DFT results

At the WC level, tetragonal CsCo$_2$Se$_2$ [I4/mmm] (remark: doubtful: the result may owe much to the strain of another method's geometry) shows a degree of spin polarisation around E$_F$ of -37.41 % and a maximum local spin moment of 1.869 Bohr magnetons. Experiment gives it an ordered moment of 0.52 μB (single crystal, for Co, SQUID-VSM magnetisation).

According to PBEsol, Fe<sub>6</sub>UGe<sub>6</sub> [#191] (remark: doubtful) has a degree of spin polarisation around E$_F$ of -9.74 %.

At the r²SCAN level, cubic Mn$_3$Si [Fm$\bar{3}$m] shows a degree of spin polarisation around E$_F$ of 22.11 % and a maximum local spin moment of 2.848 Bohr magnetons. In the lab, it shows an ordered moment of 0.19 μB (D0_3, for Mn, 4.2 K, B/D sites).

At the PBEsol level, monoclinic MgV$_4$O$_8$ [Pm] (remark: doubtful: the average over energy may be far from the value at the Fermi level itself, and can even change the other way) shows a degree of spin polarisation around E$_F$ of 90.43 %.

According to r²SCAN, the (11-20) surface of Cr2SbTe6 [P-31m] (3.5 Å film) (remark: not the ground state; doubtful) has a degree of spin polarisation around E$_F$ of 84.95 %.

According to r²SCAN, monoclinic Ba$_2$EuCu$_6$Al$_3$ [C2/m] has a degree of spin polarisation around E$_F$ of 41.06 %, a maximum zone-centre vibrational frequency of the computational cell of 320.6 cm-1, a maximum local spin moment of 6.903 Bohr magnetons and a mixing enthalpy with respect to R$\bar{3}$m BaCu$_2$Al and R$\bar{3}$m EuCu$_2$Al of 15.44 meV/atom.

According to PBEsol, a Fe$_\text{Ru}$ center in hexagonal BaRuO$_3$ [P6$_3$mc] (16.7% Fe-doped) has a degree of spin polarisation around E$_F$ of -4.96 %, a total spin magnetic moment of the cell of 0.972 Bohr magnetons and a maximum local spin moment of 1.501 Bohr magnetons.

At the PBEsol level, a (100)-oriented film of SrAuBi$_2$ (≈7-Å-thick layer with the outermost Sr substituted by Eu, indices in the ordered crystal's lattice basis) shows a degree of spin polarisation around E$_F$ of 16.49 % and a maximum local spin moment of 6.817 Bohr magnetons.

At the HISS level, the (110) surface plane of tetragonal CoPtCu$_2$ [P4mm] (slab thickness = 3.8 Å) (remark: doubtful) shows a degree of spin polarisation around E$_F$ of -13.67 %.

At the r²SCAN level, the (100) surface plane of tetragonal VSiSb [P4/nmm] (slab thickness = 5.3 Å) shows a degree of spin polarisation around E$_F$ of -64.30 % and a maximum local spin moment of 1.909 Bohr magnetons.

According to HSE06, a Cu$_\text{Ru}$ center (site 4 of 10) in trigonal MoRu$_5$Co [P3m1] (3.33% Cu-doped) (remark: doubtful: the cells may be in different spin or electronic states, so their differences needn't come from the stated change) has a degree of spin polarisation around E$_F$ of -2.71 % and a total spin magnetic moment of the cell of 12.48 Bohr magnetons.

According to PBEsol, Ru substituting for Rh (site 1 of 2) in Ti2CrRh2CoAl2 [P-4m2] (1 in 8) (remark: doubtful: the average over energy may be far from the value at the Fermi level itself, and can even change the other way) has a degree of spin polarisation around E$_F$ of -66.21 %.

According to r²SCAN, the (10$\bar{1}$1) surface plane of rhombohedral MnPt$_2$Sn$_4$ [R$\bar{3}$m] (slab thickness = 11.1 Å) (remark: doubtful) has a degree of spin polarisation around E$_F$ of -6.25 %.

According to TASK, a Ni$_\text{Co}$ center in tetragonal HoCoIn$_5$ [P4/mmm] (1 out of 4) has a degree of spin polarisation around E$_F$ of -34.68 %, a total spin magnetic moment of the cell of 14.44 Bohr magnetons and a maximum local spin moment of 3.623 Bohr magnetons.

According to PBEsol, Cu substituting for Pd (next to 4 Fe and 8 Ni) in MnFePd2Ni4 [P4/mmm] (under +0.5% of biaxial strain in the (001) plane, 12.5% Cu) (remark: doubtful: the average over energy may be far from the value at the Fermi level itself, and can even change the other way) has a degree of spin polarisation around E$_F$ of -25.84 %.

According to AM05, Re substituting for Ag in Ag [Fm-3m] (1 in 27) has a degree of spin polarisation around E$_F$ of -24.63 %.

At the PBEsol level, the (010) surface plane of orthorhombic Ni$_5$Si [Cmmm] (slab thickness = 10.2 Å) (remark: doubtful) shows a degree of spin polarisation around E$_F$ of -28.15 %.

At the PBEsol level, a Ca$_\text{Gd}$ center in cubic Mg$_3$Gd [Fm$\bar{3}$m] (1 out of 8) (remark: not the ground state) shows a degree of spin polarisation around E$_F$ of -60.67 %, a total spin magnetic moment of the cell of 49.72 Bohr magnetons and a maximum local spin moment of 7.071 Bohr magnetons.

According to PBEsol, C14 Laves phase UNi$_2$ has a degree of spin polarisation around E$_F$ of 24.19 % and a maximum local spin moment of 1.048 Bohr magnetons.

At the PBEsol level, a neutral Co interstitial in LaCoNi [P-6m2] (24-atom cell) shows a degree of spin polarisation around E$_F$ of -4.42 %, a total spin magnetic moment of the cell of 0.683 Bohr magnetons and a maximum local spin moment of 0.305 Bohr magnetons.

At the HSE06 level, the (100) surface of FeRhCu2 [I-4m2] (3.7 Å film) (remark: doubtful) shows a degree of spin polarisation around E$_F$ of -2.22 %.

According to LDA, the (0001) surface plane of rhombohedral Co [R$\bar{3}$m] (slab thickness = 14.7 Å) (remark: doubtful) has a degree of spin polarisation around E$_F$ of -67.73 %.

At the LDA level, a Zn$_\text{Mg}$ center (site 5 of 5) in hexagonal Mg$_{15}$Co [P$\bar{6}$m2] (1 out of 45) shows a degree of spin polarisation around E$_F$ of -24.03 % and a maximum local spin moment of 0.852 Bohr magnetons.

At the r²SCAN level, tetragonal Ce$_2$PtRh$_5$B$_2$ [I4/mmm] shows a degree of spin polarisation around E$_F$ of 63.80 % and a maximum local spin moment of 0.464 Bohr magnetons.